MnAl2 in I4/mmm, tetragonal
functional: DFT (r2SCAN)
volumetric mass density: 4.27 g/cm³
cohesive energy: 3.69 eV atom⁻¹
Fermi-level density of states: 0.367 per eV per atom

CaMgSi in F-43m, cubic
functional: DFT (r2SCAN)
V/N: 25.5 Å^3/atom
experiment: CaMgSi (Pnma): volume = 22.68 Å³/atom (100 K, diffraction)

ZrWSe4 in P1, triclinic
functional: r2SCAN+rVV10
volumetric mass density: 7.05 g/cm³
signed distance to the hull of all other phases (positive above): 109 meV per atom
cohesive energy: 5.18 eV atom⁻¹

Sr3Ti2VN6 in P21/m, monoclinic
functional: DFT (PBEsol)
magnetic moment per atom: 0.00 μ_B/atom